Calculated properties

When Cs2CdS2 [Ibam, no. 72] is calculated with G0W0 with spin-orbit coupling, the calculated E_gap is 4.09 eV.
We ran HSE on La12Y11BiO24(O2)12 [Cm, no. 8] and found that its calculated E_gap is 4.93 eV.
We ran HSE on Al2SnTe [I-42d, no. 122] and found that its calculated E_gap is 1.64 eV.
When ZnAlON [Pmn21, no. 31] is calculated with DD-RSH-CAM with spin-orbit coupling, the calculated E_gap is 4.73 eV.
We ran r²SCAN on Mo16Ru48N [P3m1, no. 156] (spin-unpolarized) and found that its calculated E_gap is 0.00 eV.
When 4H-silicon carbide (start: r²SCAN) is calculated with GW (G₀W₀@r2SCAN), the calculated E_gap is 3.47 eV. When SiC (P63mc) is measured, the band gap is 3.2 eV (4H, scanning tunnelling spectroscopy).
When Hg3S2F2 [I213] is calculated with HSE, the calculated E_gap is 3.25 eV.
We ran HSE on SbO(AsO4) [P212121, no. 19] and found that its calculated E_gap is 3.94 eV.
We ran r²SCAN on Nd2ThSi4 [Immm, no. 71] (remark: 4f levels left out) and found that its calculated E_gap is 0.00 eV.
When Ni4ScSb3O12 [P1] is calculated with r2SCAN+U+rVV10, the calculated E_gap is 2.36 eV.
We ran r²SCAN on Cu2FeSnSe4 [I-42m] and found that its calculated E_gap is 0.31 eV. In experiments on Cu2FeSnSe4 (stannite, I-42m), the optical gap is 1.18 eV (approximate, film grown at 400 C, UV-visible spectrophotometry).
We ran r²SCAN on Sc3MgPt2 [P-3m1] and found that its calculated E_gap is 0.00 eV.